Calculations on YPd2Si2 [I4/mmm] with DFT-r2SCAN yield an atomic volume of 17 Å^3/atom.

With PET-OMat-S (machine-learned potential), we obtain for Mg2Si [Fm-3m] an atomic volume of 22 Å^3/atom. Measurements on it find a volume of 21.34 Å³/atom (diffraction).

Calculations on NaNbS2 [P63/mmc] with LAK yield an atomic volume of 18 Å^3/atom. In the lab, it shows a volume of 17.81 Å³/atom (diffraction).

Calculations on wurtzite gallium(III) nitride with DFT (LDA) yield an atomic volume of 11 Å^3/atom. Experiment gives it a volume of 11.52 Å³/atom (diffraction).

With DFT (LDA), we obtain for NbMo2Al [P4/mmm] an atomic volume of 16 Å^3/atom.

With DFT-PBEsol, we obtain for MoVC2 [P-3m1] an atomic volume of 10 Å^3/atom.

Calculations on delafossite CuGaO2 [R-3m] (+2% biaxial strain in the (0001) plane) with DFT-PBEsol yield an atomic volume of 11 Å^3/atom. Experiment gives unstrained CuGaO2 (R-3m) a volume of 11.32 Å³/atom (diffraction).

Calculations on In2GaN3 [P-3m1] (under biaxial strain of +3% in the (0001) plane) with GFN1-xTB (tight binding) yield an atomic volume of 13 Å^3/atom.

With PET-OMat-S (machine-learned potential), we obtain for kotulskite (PdTe) [P63/mmc] (-3.6% uniaxial strain along [0001]) an atomic volume of 22 Å^3/atom. Experiment gives unstrained PdTe (P63/mmc) a volume of 21.17 Å³/atom (diffraction).

Calculations on Os [P63/mmc] (+1.6% biaxial strain in the (0001) plane) with DFT-r2SCAN yield an atomic volume of 14 Å^3/atom. When unstrained Os (P63/mmc) is measured, the volume is 13.98 Å³/atom (diffraction).

Calculations on ordered ZnS0.5Se0.5 [P-4m2] (under biaxial strain of +4.5% in the (001) plane) with Stillinger-Weber (force field) yield an atomic volume of 22 Å^3/atom.

With DFT-PBEsol, we obtain for Heusler HfCu2Al [Fm-3m] an atomic volume of 14 Å^3/atom.

Calculations on GaAlSb2 [P-4m2] with PET-OMat-S+D3(BJ) (machine-learned potential) yield an atomic volume of 29 Å^3/atom.

Calculations on lanthanum oxychloride [P4/nmm] with DFT-PBEsol yield an atomic volume of 19 Å^3/atom. In experiments on it, the volume is 19.46 Å³/atom (diffraction).

Calculations on AgCuIn2 [Pmm2] with MACE-MPA-0 (machine-learned potential) yield an atomic volume of 20 Å^3/atom.

With DFT-PBEsol, we obtain for thortveitite (scandium disilicate) [C2/m] an atomic volume of 12 Å^3/atom. Experiment gives it a volume of 11.47 Å³/atom (diffraction).